First-principles data

PBEsol predicts that MnCo2AuN (space group P4/mmm) (on the lattice of MnCo2CuN) (remark: without LO-TO splitting) has a maximum zone-center phonon frequency (no LO-TO splitting) of 606 1/cm.

r2SCAN gives cubic MgS2 (space group Pa-3) a V/N of 18.9 Å3/atom.

EAM (force field) gives tetragonal Al4Ni3Fe (space group P4/mmm) (+1.2% isotropic strain within the (100) plane) a lowest zone-centre optic mode frequency (negative when imaginary) of 90.65 1/cm.

PBEsol gives trigonal Zn3Cd2HgTe6 (space group P3m1) a Debye temperature (elastic) of 179.6 K.

LDA gives Ti2N2O (space group I4/mmm) an elastic constant C33 of 265.9 GPa, an elastic constant C44 of 29.04 GPa and a VRH Poisson's ratio of 0.391.

r²SCAN+rVV10 gives orthorhombic Pb3Si2C3 (space group Fmm2) a DOS near EF (about ±0.2 eV) of 0.565 states/eV per atom.

HSE06 gives AgZrRuRh (space group F-43m) a formation energy of -0.22 eV per atom.

HSE06 gives hexagonal Zn5Rb (space group P6/mmm) a DOS near EF (about ±0.2 eV) of 0.354 states/eV per atom.

PET-MAD-S 1.6 (machine-learned potential) predicts that rhombohedral zinc selenide (space group R3m) (remark: without LO-TO splitting) has a maximum zone-center phonon frequency (no LO-TO splitting) of 244 1/cm. Experimentally, ZnSe (zinc blende, F-43m) has a highest zone-centre phonon of 205 cm⁻¹ (powder, 300 K, Raman scattering).

PBEsol predicts that AgRhSe2 (space group R3m) has a G_VRH of 25.61 GPa, a VRH Young's modulus of 70.39 GPa, an elastic constant C11 of 123.3 GPa, an elastic constant C12 of 62.96 GPa, an elastic constant C13 of 81.25 GPa and an elastic constant C33 of 157.8 GPa.

N12 predicts that trigonal Al3InSbAs3 (space group P3m1) (+1.5% isotropic strain within the (10-10) plane) has a V/N of 25.7 Å3/atom.

r2SCAN predicts that hexagonal InRe (space group P6/mmm) has a DOS near EF (about ±0.2 eV) of 0.353 states/eV per atom.

PBEsol gives CaIn2S3O (space group Cm) a formation energy of -1.24 eV per atom.

HISS+SOC gives rhombohedral Hf3Si3N8 (space group R-3m) a lowest zone-centre optic mode frequency (negative when imaginary) of 127.5 1/cm.

r2SCAN gives Ga3Al3P4Sb2 (space group Pmm2) a direction-averaged hole mass mh (harmonic mean) of 0.278 m_e.

PBEsol predicts that trigonal Co2SiGe2 (space group P-3m1) (lattice fixed to that of Co2GaGe2) has a lowest zone-centre optic mode frequency (negative when imaginary) of 107.3 1/cm.